DFT results

revPBE run on Y2ZnO4 (R3m), biaxially strained by -3% in the (11-20) plane finished: theoretical smallest direct gap = 2.591 eV
DFT (PBEsol) run on V3Mn3Sn2 (Pm) finished: formation energy = -0.06 eV per atom
AM05 run on hcp Al (P63/mmc), at 4.5 GPa finished: volume = 15.4 Å³ per atom [observed: Al (Fm-3m) at ambient pressure: volume = 16.41 Å³/atom (diffraction)]
DFT-LDA run on MgZnSe2 (Pmn21) finished: hole mass (harmonic mean over directions) = 0.349 m_e
DFT (PBE) run on HfZrNb2O8 (P-4m2), +2% equibiaxial strain in (001), other strain components zero (remark: doubtful: the average over energy may be far from the value at the Fermi level itself, and can even change the other way) finished: density of states within about 0.4 eV of the Fermi level = 0.505 states/eV per atom
PET-MAD-S 1.6 (machine-learned potential) run on W2Mo (P-3m1) finished: volume = 15.9 Å³ per atom
MS2 run on Al3P2As (I-4m2) (remark: doubtful) finished: mean electron effective mass = 0.33 electron masses
DFT (PBE) run on Li2ZnAl (Fm-3m) (remark: doubtful) finished: mean Fermi velocity = 11.63 10⁵ m/s
DFT (PBEsol) run on ordered Mg0.5Zn0.5S (P-4m2) finished: bulk modulus = 68 GPa
HSE06@PBE run on WTeO6 (R-3), +3% equibiaxial strain in (0001), other strain components zero finished: theoretical smallest direct gap = 2.926 eV
DFT-LDA run on Cu3Se2Te (P3m1), biaxially strained by +2% in the (0001) plane finished: density of states within about 0.4 eV of the Fermi level = 0.348 states/eV per atom
PET-OMat-S (machine-learned potential) run on Al3Ga3N4As2 (P3m1), biaxially strained by +0.8% in the (0001) plane finished: volume = 14.7 Å³ per atom
DFT (PBEsol) run on RuCo3GeSi3 (R3), +0.75% biaxial strain in the (0001) plane finished: strain normal to the (0001) plane = -0.616 %
GW (G0W0@PBE) run on ordered GaSe0.75S0.25 (Pm) finished: theoretical smallest direct gap = 1.874 eV
DFT (PBEsol) run on MnFeSi4 (I422) finished: density = 5.058 g/cm³, mean distance to the nearest neighbour = 2.395 Å, lattice constant a = 5.575 Å, lattice constant c = 4.714 Å, mean distance from the Si site to its 15 nearest neighbours = 2.754 Å
DFT (PBE) run on Pb4CCl4 (I4/mmm), cell parameters taken from Cd4CCl4 (remark: doubtful) finished: density of states within about 0.2 eV of the Fermi level = 0.287 states/eV per atom